Simulation summary

## MgHgTe2 in Pmn21, at 1 GPa
PBEsol results
atomic volume: 33.1 A^3/atom

## cadmium metastannate (CdSnO3) in R3c
r²SCAN results
atomic volume: 12.4 A^3/atom

## ordered BeS0.5Se0.5 in I-42d, P = 15 GPa
r²SCAN results
atomic volume: 13.8 A^3/atom

## bismuth dioxide (BiO2) in C2/c, uniaxially strained by +3% along [001]
HSE06 results
atomic volume: 15.1 A^3/atom
observed: unstrained BiO2 (C2/c): volume 13.98 Å³/atom (diffraction)

## Ag2MnPbSe4 in I-42m
WC results
remark: doubtful: it relaxed to a cell whose proportions differ from the given one's by over 8%
atomic volume: 27.1 A^3/atom

## CMoV in P2_1/m
LDA results
atomic volume: 11.2 A^3/atom

## Cu3GaSr in I4mm
r²SCAN results
atomic volume: 18.1 A^3/atom

## GaHf2Pt2Sb in I-42d
PET-OMAD-S (machine-learned potential) results
atomic volume: 20.1 A^3/atom

## CdPb2Sn2Te5 in P3m1
r²SCAN+SOC results
atomic volume: 34.7 A^3/atom

## lanthanum copper oxyselenide (LaCuOSe) in P4/nmm
MACE-MPA-0 (machine-learned potential) results
atomic volume: 18.4 A^3/atom
observed: volume 18.19 Å³/atom (diffraction)

## Ba4Zn in I4/m
BEEF-vdW results
atomic volume: 50.5 A^3/atom

## CMo2NTi2 in Imm2
PBEsol results
atomic volume: 12.2 A^3/atom

## KSbTe2 in R-3m
r²SCAN results
atomic volume: 35.9 A^3/atom

## Rb3TeH in Pm-3m
PBEsol results
atomic volume: 34.0 A^3/atom

## ordered Si0.5Ge0.5O2 in Cc, (001)-plane biaxial strain: +1.6%
r²SCAN-L results
atomic volume: 15.8 A^3/atom

## Cl4Cs2F2Mn in I4/mmm
PBEsol+U results
atomic volume: 26.0 A^3/atom